| Crystal | Symmetry | Case | Theory | Remark | Result | experimental value |
|---|---|---|---|---|---|---|
| ZnSn3O4 | I4mm | -1% uniaxial strain along [001] | HSEsol | - | calculated bandgap energy 1.87 eV | - |
| tetragonal BaC2 | I4/mmm | - | DFT (r2SCAN) | - | mass density 3.865 g/cc; mean distance to the closest neighbouring atom 1.835 Å; lattice parameter a 4.375 Å; length of lattice vector c 7.242 Å; ⟨dNN⟩ (Ba site, 10-fold coordination) 3.124 Å | density 3.9 g/cm³ (X-ray density), a = 4.41, c = 7.07 Å (CaC2 type) |
| WMoS4 | P-6m2 | +3% biaxial strain in the (0001) plane | optB88-vdW | - | electron effective mass m* 0.62 mₑ | - |
| ordered HgSe0.5Te0.5 | R3m | - | optB88-vdW | - | min. optical phonon freq. at Γ (imag. as negative) 13.49 cm-1 | - |
| PbSiCSn | R3m | at 4.5 GPa | rev-vdW-DF2 | - | average volume per atom 19.6 Å3/atom | - |
| VNbCB | R3m | - | PET-OMAD-S (machine-learned potential) | - | bulk modulus 258 GPa | - |
| ZrTi5N6 | C2/m | +1.5% uniaxial strain along [100] | DFT-PBE | - | density of states within about 0.4 eV of the Fermi energy 0.416 states/eV per atom; strain energy 2.753 meV atom⁻¹; uniaxial stress (+ tensile, − compressive) 5.826 GPa | - |
| Ba2TiSnO6 | P4/mmm | +2% uniaxial strain along [001] | DFT-PBEsol | - | calculated Eg (direct) 2.848 eV | - |
| wurtzite CdSe | - | - | DFT-PBEsol | - | electron effective mass m* 0.05 mₑ | electron mass 0.13 m_e (at Γ) |
| Hg11Ga4P4Cl16 | C2/m | -1% uniaxial strain along [001] | DFT (LDA) | - | strain energy 0.290 meV atom⁻¹; uniaxial stress (+ tensile, − compressive) -0.241 GPa | - |
| chalcopyrite ZnGeAs2 | I-42d | +0.5% uniaxial strain along [001] | DFT-PBE | - | lattice parameter a 5.747 Å; length of lattice vector c 11.42 Å; mass density 5.069 g/cc; mean distance to the closest neighbouring atom 2.483 Å; shortest As–neighbor distance in the first coordination shell 2.483 Å; distance from arsenic to the furthest atom in its first coordination sphere 2.483 Å | unstrained ZnGeAs2 (chalcopyrite, I-42d): a = 5.671, c = 11.153 Å (298 K), density 5.32 g/cm³ |
| Co2Ni3Si10 | R-3m | - | SevenNet-l3i5 (machine-learned potential) | - | ΔEf -0.43 eV/atom | - |
| Zr2CoCuSn2 | P3m1 | - | PET-OMat-S (machine-learned potential) | - | average volume per atom 18.9 Å3/atom | - |
| η2-AlCu | - | - | DFT-PBE | - | average volume per atom 14.1 Å3/atom | volume 14.03 Å³/atom (diffraction) |
| GeSe | - | sheet, +1.5% uniaxial strain along a shortest lattice vector | DFT-PBEsol | - | VBM depth below vacuum 4.43 eV | - |
| Ba2HfZrO6 | P4/mmm | - | DFT (r2SCAN) | - | calculated bandgap energy 3.83 eV | - |
| PbZnSe2 | P6_3mc | - | WC | - | calculated Eg (direct) 1.297 eV | - |
| HfWGa6 | C2/m | - | DFT-PBE | - | density of states within about 0.2 eV of the Fermi energy 0.361 states/eV per atom | - |
| rocksalt TiN | Fm-3m | +0.5% uniaxial strain along [001] | DFT (r2SCAN) | - | average volume per atom 9.6 Å3/atom | unstrained TiN (Fm-3m): volume 9.49 Å³/atom (diffraction) |
| ZnSe | P6_222 | - | PBE0@PBE | - | calculated bandgap energy 2.32 eV | ZnSe (cubic, F-43m): band gap 2.67 eV (300 K) |
| ordered Si0.125Ge0.875 | Cm | +2% biaxial strain in the (010) plane | DFT-PBE | - | density of states within about 0.2 eV of the Fermi energy 0.036 states/eV per atom; strain energy 8.513 meV atom⁻¹; average in-plane normal stress (+ tensile, − compressive) 2.829 GPa | - |
| TaSe2 | - | sheet, on the lattice of TaS2 | DFT-PBE | without LO-TO splitting | highest optical phonon frequency at Γ 271 cm-1 | - |
| CaSnO2 | P4mm | - | PBE+D3(BJ) | without LO-TO splitting | highest optical phonon frequency at Γ 451 cm-1 | - |
| CrSiTe3 | R-3 | - | TASK | - | maximum site-projected spin moment 3.305 Bohr magnetons | ordered moment 2.86 μB (layered rhombohedral, single crystal, for Cr, 2 K, dc magnetization) |
| Sr2MgWO6 | I4/m | at 5 GPa | DFT-PBE | - | static dielectric constant ε0 19.8 | - |
| MgCu2O4 | I41/a | - | DFT-PBE | - | average volume per atom 10.0 Å3/atom | - |
| Ga2AlAs3 | I-4m2 | - | WC | - | average volume per atom 23.1 Å3/atom | - |
| Hf2ZrS3Se3 | - | sheet, +0.5% uniaxial strain along a shortest lattice vector | PET-MAD-S 1.6+D3(BJ) (machine-learned potential) | - | strain energy 0.228 meV atom⁻¹; uniaxial membrane stress (negative in compression) 0.351 N/m | - |
| Nb2CuAl | Pmmm | +2% biaxial strain in the (001) plane, other dimensions held | PET-MAD-S 1.6 (machine-learned potential) | - | min. optical phonon freq. at Γ (imag. as negative) 40.08 cm-1 | - |
| Li3InMn2O6 | C2/m | - | DFT (r2SCAN) | - | maximum site-projected spin moment 3.720 Bohr magnetons | - |
| ZnGeO3 | C2/m | - | DFT-PBEsol | - | ⟨dNN⟩ (Ge site, 6-fold coordination) 1.918 Å | - |
| hexagonal close-packed Pd | - | - | PW91 | - | average Fermi velocity 2.361 10⁵ m/s | - |